Rb2CuAuF8 [Immm] / hybrid DFT (HSE06) / calculated band-gap energy 3.24 eV
HgIrBr₆ [C2/m] / hybrid DFT (HSE06) / calculated band-gap energy 0.76 eV
Au8Al2Si [Immm] / DFT (r2SCAN) / calculated band-gap energy 0.00 eV
Rb₄Cu₃Br₁₀ [I4/mmm] / r2SCAN+U+rVV10 / calculated band-gap energy 0.00 eV
C₇H₉CoNO₇ [P1̄] / hybrid DFT (HSE06) / calculated band-gap energy 3.95 eV
C₈H₁₆Ag₂N₈Pt [P1̄] / hybrid DFT (HSE06) / calculated band-gap energy 3.50 eV
Ni₄Rh₂Zn [C2/m] / hybrid DFT (HSE06) / calculated band-gap energy 0.00 eV
TlSrBr₃ [P2₁/m] / hybrid DFT (HSE06) / calculated band-gap energy 4.40 eV
C₁₂H₁₄B₂F₈N₂ [P2₁/c] / hybrid DFT (HSE06) / calculated band-gap energy 4.03 eV
VIrSi [Pnma] / hybrid DFT (HSE06) / calculated band-gap energy 0.00 eV
Ti₃CN₂ [Immm] / hybrid DFT (HSE06) / calculated band-gap energy 0.00 eV
Ni₂MnRhO₆ [R3] / hybrid DFT (HSE06) / calculated band-gap energy 0.43 eV
U(BH4)3 [Fm-3c] / hybrid DFT (HSE06) / calculated band-gap energy 2.40 eV
NdSmO₂(O₂) [Cm] / hybrid DFT (HSE06) (remark: 4f levels left out) / calculated band-gap energy 5.33 eV
hexagonal trisodium bismuthide [P6₃/mmc] / GW (G0W0 from HSE06) / calculated band-gap energy 0.55 eV; vs experiment: Na3Bi (monolayer (single triple layer), (001) oriented, P63/mmc): band gap 0.44 eV (monolayer, film, 5 K, scanning tunnelling spectroscopy)
CaMgZn₂H₈ [P3̄] / hybrid DFT (HSE06) / calculated band-gap energy 4.48 eV
bismuth antimonide [R3m] / hybrid DFT (HSE06) / calculated band-gap energy 0.06 eV
molybdenum(IV) chloride [P3̄1m] / hybrid DFT (HSE06) / calculated band-gap energy 1.49 eV
ZrZn11Al [C2/m] / DFT (r2SCAN) / calculated band-gap energy 0.00 eV
Na₂Co(SeO₄)₂·2H₂O [P1̄] / hybrid DFT (HSE06) / calculated band-gap energy 4.49 eV
YHf₂Ni₉ [R3̄m] / DFT (r2SCAN) / calculated band-gap energy 0.00 eV
LiCaUS₄ [Imma] / hybrid DFT (HSE06) / calculated band-gap energy 2.37 eV
LiTl₂LaBr₆ [P2₁/c] / r2SCAN+rVV10 / calculated band-gap energy 3.88 eV
CrPaO₄ [Pbcn] / hybrid DFT (HSE06) / calculated band-gap energy 4.21 eV